Computed values

Compound; Symmetry; measured; Method; Result
Al2SeO6; P-31m; -; Boltzmann equation in r2SCAN; "share of the lattice thermal conductivity that is tunnelling between modes at 300 K by the Boltzmann equation in r2SCAN 1.36 %; ratio of the best direction's lattice thermal conductivity to the worst's at 300 K by the Boltzmann equation in r2SCAN 1.38; lattice thermal conductivity in its worst direction at 300 K by the Boltzmann equation in r2SCAN 31.25 W/(m K); mean width of the phonons, as a share of their frequency, at 300 K by the Boltzmann equation in r2SCAN 0.62 %; mean lattice thermal conductivity at 300 K by the Boltzmann equation in r2SCAN 35.18 W/(m K); mean lattice thermal conductivity in r2SCAN at 300 K in grains of 20 nm 12.8 W/(m K)"
In2GaAlSiTe4; P-3m1; -; Boltzmann equation in r2SCAN+rVV10; "share of the lattice thermal conductivity that is tunnelling between modes at 300 K by the Boltzmann equation in r2SCAN 1.00 %; ratio of the best direction's lattice thermal conductivity to the worst's at 300 K by the Boltzmann equation in r2SCAN 25.65; lattice thermal conductivity in its worst direction at 300 K by the Boltzmann equation in r2SCAN 0.39 W/(m K); mean width of the phonons, as a share of their frequency, at 300 K by the Boltzmann equation in r2SCAN 0.80 %; mean lattice thermal conductivity at 300 K by the Boltzmann equation in r2SCAN 6.81 W/(m K)"
Nb2TaLiNa2O6; P63/mmc; -; Boltzmann equation in r2SCAN; "share of the lattice thermal conductivity that is tunnelling between modes at 300 K by the Boltzmann equation in r2SCAN 1.06 %; mean width of the phonons, as a share of their frequency, in r2SCAN at 300 K 1.2 %; mean lattice thermal conductivity at 300 K by the Boltzmann equation in r2SCAN 23.17 W/(m K)"
SnIn2MgAs4; I-42m; -; Boltzmann equation in r2SCAN+rVV10; "share of the lattice thermal conductivity that is tunnelling between modes at 300 K by the Boltzmann equation in r2SCAN 0.67 %; ratio of the best direction's lattice thermal conductivity to the worst's at 300 K by the Boltzmann equation in r2SCAN 1.01; lattice thermal conductivity in its worst direction at 300 K by the Boltzmann equation in r2SCAN 12.52 W/(m K); mean width of the phonons, as a share of their frequency, in r2SCAN with dispersion forces at 300 K 0.9 %; mean lattice thermal conductivity at 300 K by the Boltzmann equation in r2SCAN 12.61 W/(m K)"
NaGa3N3H; Cmc21; -; Boltzmann equation in r2SCAN; "share of the lattice thermal conductivity that is tunnelling between modes at 300 K by the Boltzmann equation in r2SCAN 1.83 %; ratio of the lattice thermal conductivity in r2SCAN at 300 K in the best direction to that in the worst 10.5; lattice thermal conductivity in r2SCAN at 300 K in the worst direction 1.95 W/(m K); mean width of the phonons, as a share of their frequency, in r2SCAN at 300 K 1.2 %; mean lattice thermal conductivity at 300 K by the Boltzmann equation in r2SCAN 13.57 W/(m K)"
RbTe2O6; P63mc; -; Boltzmann equation in r2SCAN; "share of the lattice thermal conductivity that is tunnelling between modes at 300 K by the Boltzmann equation in r2SCAN 33.49 %; ratio of the best direction's lattice thermal conductivity to the worst's at 300 K by the Boltzmann equation in r2SCAN 2.17; lattice thermal conductivity in its worst direction at 300 K by the Boltzmann equation in r2SCAN 0.67 W/(m K); mean width of the phonons, as a share of their frequency, in r2SCAN at 300 K 3.2 %; mean lattice thermal conductivity in r2SCAN at 300 K 1.19 W/(m K)"
Sn2ZrO6; P-31m; -; Boltzmann equation in r2SCAN; "share of the lattice thermal conductivity that is tunnelling between modes at 300 K by the Boltzmann equation in r2SCAN 1.83 %; ratio of the best direction's lattice thermal conductivity to the worst's at 300 K by the Boltzmann equation in r2SCAN 1.13; lattice thermal conductivity in its worst direction at 300 K by the Boltzmann equation in r2SCAN 15.59 W/(m K); mean width of the phonons, as a share of their frequency, at 300 K by the Boltzmann equation in r2SCAN 1.13 %; mean lattice thermal conductivity in r2SCAN at 300 K 17.0 W/(m K)"
Ga6La4O15; Ima2; -; Boltzmann equation in r2SCAN; "share of the lattice thermal conductivity that is tunnelling between modes at 300 K by the Boltzmann equation in r2SCAN 55.43 %; mean width of the phonons, as a share of their frequency, in r2SCAN at 300 K 4.8 %"
Au3Ag3Ge10P12; C2; -; Boltzmann equation in r2SCAN+rVV10; "share of the lattice thermal conductivity that is tunnelling between modes at 300 K by the Boltzmann equation in r2SCAN 58.48 %; ratio of the best direction's lattice thermal conductivity to the worst's at 300 K by the Boltzmann equation in r2SCAN 1.13; lattice thermal conductivity in its worst direction at 300 K by the Boltzmann equation in r2SCAN 0.51 W/(m K); mean width of the phonons, as a share of their frequency, at 300 K by the Boltzmann equation in r2SCAN 6.93 %; mean lattice thermal conductivity at 300 K by the Boltzmann equation in r2SCAN 0.54 W/(m K)"
SnBe2GeP4; Pmn21; -; Boltzmann equation in r2SCAN; "share of the lattice thermal conductivity that is tunnelling between modes at 300 K by the Boltzmann equation in r2SCAN 0.29 %; ratio of the best direction's lattice thermal conductivity to the worst's at 300 K by the Boltzmann equation in r2SCAN 1.67; lattice thermal conductivity in its worst direction at 300 K by the Boltzmann equation in r2SCAN 26.91 W/(m K); mean width of the phonons, as a share of their frequency, at 300 K by the Boltzmann equation in r2SCAN 0.28 %; mean lattice thermal conductivity in r2SCAN at 300 K 34.2 W/(m K)"
magnesium cobaltite (MgCo2O4); P2/m; -; Boltzmann equation in r2SCAN; "share of the lattice thermal conductivity that is tunnelling between modes at 300 K by the Boltzmann equation in r2SCAN 0.70 %; ratio of the best direction's lattice thermal conductivity to the worst's at 300 K by the Boltzmann equation in r2SCAN 3.74; lattice thermal conductivity in its worst direction at 300 K by the Boltzmann equation in r2SCAN 12.94 W/(m K); mean width of the phonons, as a share of their frequency, at 300 K by the Boltzmann equation in r2SCAN 0.74 %; mean lattice thermal conductivity at 300 K by the Boltzmann equation in r2SCAN 32.46 W/(m K)"
aluminium arsenate (AlAsO4); P3221; -; Boltzmann equation in r2SCAN; "share of the lattice thermal conductivity that is tunnelling between modes at 300 K by the Boltzmann equation in r2SCAN 9.21 %; ratio of the best direction's lattice thermal conductivity to the worst's at 300 K by the Boltzmann equation in r2SCAN 2.15; lattice thermal conductivity in its worst direction at 300 K by the Boltzmann equation in r2SCAN 3.41 W/(m K); mean width of the phonons, as a share of their frequency, at 300 K by the Boltzmann equation in r2SCAN 1.84 %; mean lattice thermal conductivity in r2SCAN at 300 K 4.7 W/(m K)"
Hg3MgAs16; P-1; -; Boltzmann equation in r2SCAN; "share of the lattice thermal conductivity that is tunnelling between modes at 300 K by the Boltzmann equation in r2SCAN 25.15 %; ratio of the best direction's lattice thermal conductivity to the worst's at 300 K by the Boltzmann equation in r2SCAN 1.36; lattice thermal conductivity in its worst direction at 300 K by the Boltzmann equation in r2SCAN 0.47 W/(m K); mean width of the phonons, as a share of their frequency, at 300 K by the Boltzmann equation in r2SCAN 3.20 %; mean lattice thermal conductivity at 300 K by the Boltzmann equation in r2SCAN 0.56 W/(m K)"
fergusonite lanthanum niobate; C2/c; -; Boltzmann equation in r2SCAN; "share of the lattice thermal conductivity that is tunnelling between modes at 300 K by the Boltzmann equation in r2SCAN 16.14 %; ratio of the lattice thermal conductivity in r2SCAN at 300 K in the best direction to that in the worst 1.4; lattice thermal conductivity in r2SCAN at 300 K in the worst direction 2.23 W/(m K); mean width of the phonons, as a share of their frequency, in r2SCAN at 300 K 3.3 %; mean lattice thermal conductivity at 300 K by the Boltzmann equation in r2SCAN 2.74 W/(m K)"
WYBaRbO6; P4/nmm; -; Boltzmann equation in r2SCAN; "share of the lattice thermal conductivity that is tunnelling between modes at 300 K by the Boltzmann equation in r2SCAN 5.74 %; ratio of the best direction's lattice thermal conductivity to the worst's at 300 K by the Boltzmann equation in r2SCAN 1.21; lattice thermal conductivity in its worst direction at 300 K by the Boltzmann equation in r2SCAN 4.81 W/(m K); mean width of the phonons, as a share of their frequency, at 300 K by the Boltzmann equation in r2SCAN 1.82 %; mean lattice thermal conductivity at 300 K by the Boltzmann equation in r2SCAN 5.47 W/(m K)"
Mg5Al6O14; P-1; -; Boltzmann equation in r2SCAN; "share of the lattice thermal conductivity that is tunnelling between modes at 300 K by the Boltzmann equation in r2SCAN 8.88 %; mean width of the phonons, as a share of their frequency, at 300 K by the Boltzmann equation in r2SCAN 1.06 %"
cubic stannic oxide; Pa-3; SnO2 (P42/mnm): thermal conductivity 0.311 W/(cm K) (ceramic, 315 K, 98 wt% SnO2, bulk density 6.5 g/cm3); Boltzmann equation in r2SCAN; "share of the lattice thermal conductivity that is tunnelling between modes at 300 K by the Boltzmann equation in r2SCAN 1.64 %; ratio of the best direction's lattice thermal conductivity to the worst's at 300 K by the Boltzmann equation in r2SCAN 1.00; lattice thermal conductivity in its worst direction at 300 K by the Boltzmann equation in r2SCAN 19.92 W/(m K); mean width of the phonons, as a share of their frequency, at 300 K by the Boltzmann equation in r2SCAN 1.02 %; mean lattice thermal conductivity in r2SCAN at 300 K 19.9 W/(m K)"
In2Mg2S5; P-3m1; -; Boltzmann equation in r2SCAN+rVV10; "share of the lattice thermal conductivity that is tunnelling between modes at 300 K by the Boltzmann equation in r2SCAN 3.00 %; ratio of the best direction's lattice thermal conductivity to the worst's at 300 K by the Boltzmann equation in r2SCAN 5.90; lattice thermal conductivity in its worst direction at 300 K by the Boltzmann equation in r2SCAN 1.34 W/(m K); mean width of the phonons, as a share of their frequency, at 300 K by the Boltzmann equation in r2SCAN 2.40 %; mean lattice thermal conductivity in r2SCAN (with dispersion forces for layers and chains) at 300 K 5.70 W/(m K)"
GaCuGe2P4; I-42m; -; Boltzmann equation in r2SCAN+rVV10; "share of the lattice thermal conductivity that is tunnelling between modes at 300 K by the Boltzmann equation in r2SCAN 0.32 %; ratio of the best direction's lattice thermal conductivity to the worst's at 300 K by the Boltzmann equation in r2SCAN 1.12; lattice thermal conductivity in its worst direction at 300 K by the Boltzmann equation in r2SCAN 53.41 W/(m K); mean width of the phonons, as a share of their frequency, at 300 K by the Boltzmann equation in r2SCAN 0.53 %; mean lattice thermal conductivity in r2SCAN with dispersion forces at 300 K 57.5 W/(m K)"
HfCuTlTe3; Pnma; -; Boltzmann equation in r2SCAN+rVV10; "share of the lattice thermal conductivity that is tunnelling between modes at 300 K by the Boltzmann equation in r2SCAN 15.32 %; ratio of the best direction's lattice thermal conductivity to the worst's at 300 K by the Boltzmann equation in r2SCAN 3.46; lattice thermal conductivity in its worst direction at 300 K by the Boltzmann equation in r2SCAN 0.35 W/(m K); mean width of the phonons, as a share of their frequency, at 300 K by the Boltzmann equation in r2SCAN 3.63 %; mean lattice thermal conductivity at 300 K by the Boltzmann equation in r2SCAN 0.74 W/(m K)"
orthorhombic LaScO3; Pnma; -; Boltzmann equation in r2SCAN; "share of the lattice thermal conductivity that is tunnelling between modes at 300 K by the Boltzmann equation in r2SCAN 8.46 %; ratio of the best direction's lattice thermal conductivity to the worst's at 300 K by the Boltzmann equation in r2SCAN 1.17; lattice thermal conductivity in its worst direction at 300 K by the Boltzmann equation in r2SCAN 4.73 W/(m K); mean width of the phonons, as a share of their frequency, at 300 K by the Boltzmann equation in r2SCAN 2.63 %; mean lattice thermal conductivity in r2SCAN at 300 K 5.2 W/(m K)"
BeSiN2; P41212; -; Boltzmann equation in r2SCAN; "share of the lattice thermal conductivity that is tunnelling between modes at 300 K by the Boltzmann equation in r2SCAN 0.31 %; ratio of the best direction's lattice thermal conductivity to the worst's at 300 K by the Boltzmann equation in r2SCAN 1.44; lattice thermal conductivity in its worst direction at 300 K by the Boltzmann equation in r2SCAN 101.35 W/(m K); mean width of the phonons, as a share of their frequency, at 300 K by the Boltzmann equation in r2SCAN 0.33 %; mean lattice thermal conductivity in r2SCAN at 300 K 116.3 W/(m K)"
GaInZn2Li2P4; P3m1; -; Boltzmann equation in r2SCAN; "share of the lattice thermal conductivity that is tunnelling between modes at 300 K by the Boltzmann equation in r2SCAN 6.36 %; ratio of the best direction's lattice thermal conductivity to the worst's at 300 K by the Boltzmann equation in r2SCAN 1.84; lattice thermal conductivity in its worst direction at 300 K by the Boltzmann equation in r2SCAN 2.16 W/(m K); mean width of the phonons, as a share of their frequency, at 300 K by the Boltzmann equation in r2SCAN 3.27 %; mean lattice thermal conductivity in r2SCAN at 300 K 3.4 W/(m K)"
ZnMgSi2As4; I-4; -; Boltzmann equation in r2SCAN; "share of the lattice thermal conductivity that is tunnelling between modes at 300 K by the Boltzmann equation in r2SCAN 0.49 %; ratio of the best direction's lattice thermal conductivity to the worst's at 300 K by the Boltzmann equation in r2SCAN 1.00; lattice thermal conductivity in its worst direction at 300 K by the Boltzmann equation in r2SCAN 16.32 W/(m K); mean width of the phonons, as a share of their frequency, at 300 K by the Boltzmann equation in r2SCAN 0.62 %; mean lattice thermal conductivity at 300 K by the Boltzmann equation in r2SCAN 16.33 W/(m K); mean lattice thermal conductivity in r2SCAN at 300 K in grains of 20 nm 3 W/(m K)"
Cu2SiO3; Cmc21; -; Boltzmann equation in r2SCAN; "share of the lattice thermal conductivity that is tunnelling between modes at 300 K by the Boltzmann equation in r2SCAN 9.65 %; ratio of the best direction's lattice thermal conductivity to the worst's at 300 K by the Boltzmann equation in r2SCAN 1.65; lattice thermal conductivity in its worst direction at 300 K by the Boltzmann equation in r2SCAN 2.84 W/(m K); mean width of the phonons, as a share of their frequency, at 300 K by the Boltzmann equation in r2SCAN 2.80 %; mean lattice thermal conductivity in r2SCAN at 300 K 3.7 W/(m K)"
LaIrO3; Pnma; -; Boltzmann equation in r2SCAN; "share of the lattice thermal conductivity that is tunnelling between modes at 300 K by the Boltzmann equation in r2SCAN 4.99 %; ratio of the lattice thermal conductivity in r2SCAN at 300 K in the best direction to that in the worst 1.3; lattice thermal conductivity in r2SCAN at 300 K in the worst direction 6.00 W/(m K); mean width of the phonons, as a share of their frequency, in r2SCAN at 300 K 2.3 %; mean lattice thermal conductivity at 300 K by the Boltzmann equation in r2SCAN 6.65 W/(m K)"
SnTiRu2; I4/mmm; -; Boltzmann equation in r2SCAN+rVV10; "share of the lattice thermal conductivity that is tunnelling between modes at 300 K by the Boltzmann equation in r2SCAN 1.78 %; ratio of the best direction's lattice thermal conductivity to the worst's at 300 K by the Boltzmann equation in r2SCAN 1.10; lattice thermal conductivity in its worst direction at 300 K by the Boltzmann equation in r2SCAN 16.61 W/(m K); mean width of the phonons, as a share of their frequency, at 300 K by the Boltzmann equation in r2SCAN 0.29 %; mean lattice thermal conductivity in r2SCAN with dispersion forces at 300 K 17.7 W/(m K)"
cubic barium tin oxide; Pm-3m; thermal conductivity 9.7 W/(m K) (ceramic, 298 K, 95% dense, laser flash); Boltzmann equation in r2SCAN; "share of the lattice thermal conductivity that is tunnelling between modes at 300 K by the Boltzmann equation in r2SCAN 4.00 %; ratio of the best direction's lattice thermal conductivity to the worst's at 300 K by the Boltzmann equation in r2SCAN 1.00; lattice thermal conductivity in its worst direction at 300 K by the Boltzmann equation in r2SCAN 8.42 W/(m K); mean width of the phonons, as a share of their frequency, at 300 K by the Boltzmann equation in r2SCAN 2.30 %; mean lattice thermal conductivity at 300 K by the Boltzmann equation in r2SCAN 8.42 W/(m K)"
Y2Si2O7; P21/m; Y2Si2O7 (C2/m): thermal conductivity 5.4 W/(m K) (295 K); Boltzmann equation in r2SCAN; "share of the lattice thermal conductivity that is tunnelling between modes at 300 K by the Boltzmann equation in r2SCAN 4.64 %; ratio of the best direction's lattice thermal conductivity to the worst's at 300 K by the Boltzmann equation in r2SCAN 1.15; lattice thermal conductivity in its worst direction at 300 K by the Boltzmann equation in r2SCAN 6.99 W/(m K); mean width of the phonons, as a share of their frequency, at 300 K by the Boltzmann equation in r2SCAN 1.53 %; mean lattice thermal conductivity in r2SCAN at 300 K 7.4 W/(m K)"
SnGaAgSiP4; Pc; -; Boltzmann equation in r2SCAN; "share of the lattice thermal conductivity that is tunnelling between modes at 300 K by the Boltzmann equation in r2SCAN 1.04 %; ratio of the best direction's lattice thermal conductivity to the worst's at 300 K by the Boltzmann equation in r2SCAN 1.34; lattice thermal conductivity in its worst direction at 300 K by the Boltzmann equation in r2SCAN 10.19 W/(m K); mean width of the phonons, as a share of their frequency, at 300 K by the Boltzmann equation in r2SCAN 0.88 %; mean lattice thermal conductivity at 300 K by the Boltzmann equation in r2SCAN 11.90 W/(m K); mean lattice thermal conductivity in r2SCAN at 300 K in grains of 50 nm 2.2 W/(m K)"
BaLi2SiS4; I-42m; -; Boltzmann equation in r2SCAN; "share of the lattice thermal conductivity that is tunnelling between modes at 300 K by the Boltzmann equation in r2SCAN 4.60 %; ratio of the best direction's lattice thermal conductivity to the worst's at 300 K by the Boltzmann equation in r2SCAN 1.10; lattice thermal conductivity in its worst direction at 300 K by the Boltzmann equation in r2SCAN 2.97 W/(m K); mean width of the phonons, as a share of their frequency, at 300 K by the Boltzmann equation in r2SCAN 2.57 %; mean lattice thermal conductivity in r2SCAN at 300 K 3.2 W/(m K)"
perovskite calcium tin oxide; -; thermal conductivity 0.0327 W/(cm K) (318.7 K, specimen density 5.08 g/cm3, 0.57% water absorption); Boltzmann equation in r2SCAN; "share of the lattice thermal conductivity that is tunnelling between modes at 300 K by the Boltzmann equation in r2SCAN 7.85 %; ratio of the best direction's lattice thermal conductivity to the worst's at 300 K by the Boltzmann equation in r2SCAN 1.07; lattice thermal conductivity in r2SCAN at 300 K in the worst direction 6.60 W/(m K); mean width of the phonons, as a share of their frequency, at 300 K by the Boltzmann equation in r2SCAN 1.96 %; mean lattice thermal conductivity at 300 K by the Boltzmann equation in r2SCAN 6.84 W/(m K)"